formula	symmetry	experiment	theory	result
stannite Cu2ZnSiTe4	No. 121	band gap = 1.47 eV (stannite, 300 K, direct)	HSE06 hybrid DFT	calculated minimum vertical gap between the valence and conduction bands 1.11 eV
scheelite-type lead molybdate	-	-	HSE06 hybrid DFT	calculated minimum vertical gap between the valence and conduction bands 3.76 eV
monoclinic CdSnAsP	No. 9	-	HSE06 hybrid DFT	calculated minimum vertical gap between the valence and conduction bands 0.73 eV; calculated band-gap energy (incl. SOC) 0.69 eV
rhombohedral aluminum arsenite	No. 148	-	HSE06 hybrid DFT	calculated minimum vertical gap between the valence and conduction bands 5.69 eV; calculated band-gap energy (incl. SOC) 5.10 eV
monoclinic Gd3(BO3)2(OH)3	No. 9	-	HSE06 hybrid DFT	calculated minimum vertical gap between the valence and conduction bands 7.12 eV; calculated band-gap energy (incl. SOC) 6.88 eV
monoclinic Sr2Mg(BO3)2	No. 12	optical gap = 7.21 eV (single crystal, UV cut-off edge in transmission)	HSE06 hybrid DFT	calculated minimum vertical gap between the valence and conduction bands 6.52 eV
tetragonal Sr3WN4 (strontium tungsten nitride)	No. 114	-	HSE06 hybrid DFT	calculated minimum vertical gap between the valence and conduction bands 3.34 eV; calculated band-gap energy (incl. SOC) 3.22 eV
tetragonal CuInGeS4	No. 82	-	HSE06 hybrid DFT	calculated minimum vertical gap between the valence and conduction bands 2.41 eV; calculated band-gap energy (incl. SOC) 2.41 eV